First-principles data

ordered BaSn₀.₂₅Ge₀.₇₅O₃ in P1, ε_biax = +2% in the (001) plane / DFT (PBEsol) / V/N 17 Å³ per atom
tantalum digermanide (TaGe₂) in Pnma, uniaxial [100] strain of +0.5% / DFT (PBEsol) / V/N 17 Å³ per atom; vs measured: unstrained TaGe2 (P6222): volume 15.79 Å³/atom (diffraction)
ordered Bi₂S₀.₅Te₂.₅ in Cm / rev-vdW-DF2 / V/N 33 Å³ per atom
AuSnBi in C2 / r2SCAN meta-GGA / V/N 27 Å³ per atom